Formula  Symmetry  System  Functional  Remark  Result  lab value
GeSb  Fm-3m  (001) surface, 8.6 Å film  LDA  -  mean density of states in a window of roughly ±0.2 eV centred on E$_{F}$ 0.483 states/eV per atom  -
monoclinic CoPt$_{2}$Ni  #10  neutral V$_{\mathrm{Ni}}$ center, 32-atom cell  GGA-PBEsol  -  average displacement of first-nearest-neighbor atoms away from the defect site -0.017 Å; maximum host-atom displacement 0.038 Å  -
InBi  F-43m  (110) surface, 7.3 Å film  GGA-PBEsol  doubtful: the gap is so narrow that the bands may be crossed or inverted  calculated VBM–CBM gap 0.05 eV  -
tetragonal CSi$_{5}$N$_{8}$  #82  neutral V$_{\mathrm{Si}}$ center (site 2 of 2), 56-atom cell  GGA-PBE  -  calculated largest eigenvalue gap in the neighborhood of the Fermi level 1.513 eV; calculated gap between the highest occupied and lowest unoccupied levels 0.302 eV  -
Hf2TiC3  P-3m1  V substituting for Ti, 1 in 4  GGA-PBEsol  -  mean density of states in a window of roughly ±0.4 eV centred on E$_{F}$ 0.216 states/eV per atom  -
zincblende Si$_{0.5}$Ge$_{0.5}$(110) surface  -  11.7 Å film, hydrogen-capped  PBE0@PBE  -  calculated VBM–CBM gap 2.20 eV  Si0.5Ge0.5 (alloy, amorphous): optical gap 1.43 eV (film, hydrogenated a-Si,Ge:H, about 50 at.% Ge, magnetron sputtered, Tauc plot)
trigonal Ga$_{3}$P$_{2}$Sb  #156  As$_{\mathrm{P}}$ center (site 4 of 4), 1 in 12  WC  doubtful: it includes the strain energy of another functional's geometry  substitution energy E$_{sub}$ 0.08 eV  -
cubic Li$_{3}$Sc  #221  -  PET-OMat-S (machine-learned potential)  -  V/N 21.3 A^3/atom  -
rhombohedral ordered AlP$_{0.5}$As$_{0.5}$  #160  -  GGA-PBE  -  elastic stiffness coefficient c$_{13}$ 37.33 GPa; elastic stiffness coefficient c$_{33}$ 149.4 GPa; elastic stiffness coefficient c$_{44}$ 38.18 GPa; polycrystalline Poisson's ratio ν (Hill average) 0.257; Vickers hardness (empirical model) 6.539 GPa; isotropic aggregate V$_{P}$ 6.648 km/s  -
InSi2NbO8  I-4m2  -  SevenNet-l3i5+D3(BJ) (machine-learned potential)  -  V/N 10.8 A^3/atom  -
zinc monoxide  -  -  optB88-vdW  -  V/N 12.1 A^3/atom  volume 11.80 Å³/atom (diffraction)
trigonal Ta$_{2}$Te$_{2}$SeS  #156  -  LDA  doubtful: it includes the strain energy of another functional's geometry  energy of mixing ΔE$_{mix}$ (reference states: Ta$_{2}$Se$_{3}$S and Ta$_{2}$Te$_{3}$S, both in space group P3m1) 1.565 meV per atom  -